DFT results

Compound & Symmetry & Case & Functional & Remark & Result & lab value \\
\hline
ordered Ca$_{0.5}$Ba$_{0.5}$TiO$_{3}$ & P4mm, no. 99 & - & optB88-vdW & - & E$_{form}$ -3.53 eV/atom & - \\
Ga$_{3}$PO$_{7}$ & R3m, no. 160 & - & PBEsol & - & mean atomic volume 11.1 Å^3/atom & volume = 11.06 Å³/atom (293 K, diffraction) \\
HfAuSiAs & P4/nmm, no. 129 & - & SOGGA & - & mean atomic volume 17.1 Å^3/atom & - \\
KAg$_{2}$AsO$_{4}$ & I222, no. 23 & - & PBEsol & - & lowest optical-branch frequency at the BZ center (negative for an imaginary mode) 73.53 cm^-1 & - \\
MgIn2ZrN4 & Pmm2 & - & PBEsol & - & hole eff. mass (directional harmonic avg.) 0.755 m0; Voigt–Reuss–Hill shear modulus 58.74 GPa; modulus of elasticity (Hill average) 155.4 GPa; VRH Poisson's ratio 0.323; aggregate compressional wave velocity V$_{P}$ 6.151 km/s & - \\
ordered Mg$_{0.5}$Zn$_{0.5}$S$_{0.5}$Se$_{0.5}$ & Pm, no. 6 & (001) biaxial strain, ε = +1.6% & PBEsol & - & first-shell Mg bond distance (max.) 2.566 Å; lattice strain perpendicular to the (001) planes -1.253 % & - \\
ordered CdS$_{0.5}$Se$_{0.5}$ & R$\bar{3}$m, no. 166 & - & r2SCAN & - & mean atomic volume 21.7 Å^3/atom & - \\
SnPbGe$_{3}$Si & Cm, no. 8 & Cm ordering, 71% unlike pairs & rSCAN & - & calculated energy gap 0.00 eV & - \\
MnCu$_{3}$Zn$_{4}$ & P4/mmm, no. 123 & (100) biaxial strain, ε = -0.75% & r2SCAN & doubtful & mean atomic volume 12.9 Å^3/atom & - \\
InBNSb & P3m1 & - & LDA & - & density of states within about 0.4 eV of the Fermi energy 0.166 states/eV per atom & - \\
Al5IrNiCo2Ru & Amm2 & - & PBEsol+DMFT & - & largest paramagnetic-state d-shell local moment at long times 0.199 μ_B; maximum short-time (τ = 0) d-shell moment 1.345 μ_B; quasiparticle mass renormalisation 1.319 & - \\
LaYSbAs & R3m, no. 160 & - & PET-OMAD-S (machine-learned potential) & - & B$_{0}$ 62 GPa & - \\
Sc$_{3}$HfAg$_{4}$ & I4/mmm, no. 139 & I4/mmm ordering, 42% unlike pairs & PBEsol & - & density of states within about 0.4 eV of the Fermi energy 1.074 states/eV per atom; energy relative to the ordered P4/mmm structure 2.855 meV atom⁻¹ & - \\
Nb$_{2}$Co & P$\bar{3}$m1, no. 164 & - & PET-OMat-S (machine-learned potential) & - & mean atomic volume 15.8 Å^3/atom & - \\
V$_{2}$TiSi$_{2}$C$_{5}$ & P3m1, no. 156 & same cell size and shape as W$_{2}$TiSi$_{2}$C$_{5}$ & PBEsol & - & magnetization M 0.03 μB/atom & - \\
In$_{7}$Zn$_{5}$ & Pmm2, no. 25 & - & PBEsol & without LO-TO splitting & highest Γ-point phonon frequency 171 cm^-1 & - \\
BaInVF$_{6}$ & P312, no. 149 & - & PBEsol & - & E$_{form}$ -2.85 eV/atom & - \\
ordered Ba$_{2.5}$Sr$_{0.5}$LaIn$_{4}$ & I4/mmm, no. 139 & (100) biaxial strain, ε = +1% & r2SCAN & - & mean atomic volume 36.6 Å^3/atom & - \\
ordered Ta$_{0.25}$Nb$_{0.75}$As$_{0.5}$P$_{0.5}$ & C2, no. 5 & - & r2SCAN & - & unit-cell edge length a 4.798 Å; unit cell dimension b 11.61 Å; c lattice constant 4.798 Å; mass density 8.346 g/cm3; average nearest-neighbor distance 2.557 Å; angle between the a and c axes of the conventional cell 90.54 deg & - \\
zinc metasilicate (ZnSiO$_{3}$) & R32, no. 155 & - & r2SCAN & - & calculated minimum direct band gap 4.402 eV & - \\
Sb4SeS2 & R-3m & - & rVV10 & - & E$_{form}$ -0.21 eV/atom & - \\
CaPbCu$_{4}$O$_{6}$ & Pmm2, no. 25 & - & MACE-MPA-0 (machine-learned potential) & - & B$_{0}$ 56 GPa & - \\
hexagonal Ge2Bi2Te5 & P-3m1 & -2.4% biaxial strain in the (0001) plane, other dimensions held & LDA & - & strain energy 12.78 meV atom⁻¹; average in-plane stress (tensile positive) -3.038 GPa & - \\
IrHgS$_{4}$ & P2/m, no. 10 & - & v2-sregTM & - & density of states within about 0.2 eV of the Fermi energy 0.461 states/eV per atom & - \\